First-principles data

We ran LDA on Hf3ZrCN3 (P4/mmm) and found that its formation energy is -1.9 eV per atom.
We ran PBEsol on mercury selenide (HgSe) (P4_2/mnm) and found that its formation energy is -0.2 eV per atom. In experiments on HgSe (α, F-43m), the formation enthalpy is -57 kJ/mol (298.15 K, evaluated from vapour pressure, emf and solubility data).
When scandium yttrium nitride (ScYN2) (Pmmm) is calculated with PBEsol, the formation energy is -1.9 eV per atom.
When Mg3Ga3Si2TaO14 (P321) is calculated with r2SCAN+D3(BJ), the formation energy is -2.7 eV per atom.
We ran MACE-MPA-0 (machine-learned potential) on K2PbSe2O8 (R-3m) and found that its formation energy is -1.4 eV per atom.
When strontium calcium oxide (SrCaO4) (C2) is calculated with PBEsol, the formation energy is -2.0 eV per atom.
We ran BEEF-vdW on intermetallic Zr2MoAu (Fm-3m) and found that its formation energy is -0.2 eV per atom.
We ran r2SCAN on lanthanum platinum zinc silicide (La2PtZnSi2) (P-6m2) and found that its formation energy is -1.0 eV per atom.
When tin phosphide (SnP2) (Pa-3) is calculated with LAK (remark: doubtful: it includes the strain energy of another functional's geometry), the formation energy is 0.0 eV per atom.
When zirconium platinum aluminum germanide (Zr3PtAl3Ge2) (P-62m) is calculated with PBEsol, the formation energy is -0.8 eV per atom.
When K2InBiBr6 (R3) is calculated with r2SCAN, the formation energy is -1.4 eV per atom.
When Ge3Sn (P3m1) is calculated with PBEsol, the formation energy is 0.1 eV per atom.
When Mg2CdHgSe4 (I-42m) is calculated with r2SCAN, the formation energy is -1.0 eV per atom.
When Lu2Cl3I3 (P-6) is calculated with PET-MAD-S 1.6 (machine-learned potential), the formation energy is -2.1 eV per atom.
We ran HSE06 on wurtzite GaN (P63mc) (remark: doubtful: it includes the strain energy of another functional's geometry) and found that its formation energy is -0.6 eV per atom. Measurements on it find a formation enthalpy of -130 kJ/mol, or -0.67 eV per atom (a quantity whose measured values have been debated).
When barium strontium calcium telluride (BaSrCa3Te5) (Cm) is calculated with PBEsol, the formation energy is -1.7 eV per atom.
We ran PBEsol on SrYAgSeTe2 (Cmcm) and found that its formation energy is -1.3 eV per atom.
When barium zirconium titanium oxide (Ba2ZrTiO6) (Fm-3m) is calculated with PBEsol, the formation energy is -3.3 eV per atom.
We ran LDA on half-Heusler TiIrAs and found that its formation energy is -0.8 eV per atom.
We ran r2SCAN+SOC on intermetallic Zr2Zn3Ga (Pmm2) and found that its formation energy is -0.5 eV per atom.
We ran PBEsol on Mg3SOSe (Cc) and found that its formation energy is -1.7 eV per atom.
When SnGe2SiO8 (C2/m) is calculated with PBEsol, the formation energy is -2.0 eV per atom.
When chromium molybdenum silicide (CrMo2Si) (Ama2) is calculated with PBEsol, the formation energy is -0.3 eV per atom.
We ran r2SCAN+SOC on intermetallic WPtCu (P-6m2) and found that its formation energy is 0.0 eV per atom.
We ran r2SCAN on tantalum tungsten molybdenum nitride (TaW2MoN4) (Pmm2) and found that its formation energy is -0.5 eV per atom.
When Cs4SnPbSb4 (I222) is calculated with HSE06, the formation energy is -0.4 eV per atom.
We ran r2SCAN on RbIrS2 (R-3m) and found that its formation energy is -0.8 eV per atom.
When intermetallic HfMoGa (I4mm) is calculated with rSCAN, the formation energy is -0.3 eV per atom.
When Li3Au (Fm-3m) is calculated with RPA@r2SCAN, the formation energy is -0.3 eV per atom.
We ran LDA on intermetallic Mo6AlSn (Pm-3) and found that its formation energy is -0.1 eV per atom.
We ran PBEsol+D3(BJ) on rubidium gold fluoride (Rb2AuF5) (P4/mmm) (remark: doubtful: it includes the strain energy of another functional's geometry) and found that its formation energy is -1.9 eV per atom.
When lithium copper indium telluride (LiCuIn2Te4) (I-42m) is calculated with HSE06, the formation energy is -0.6 eV per atom.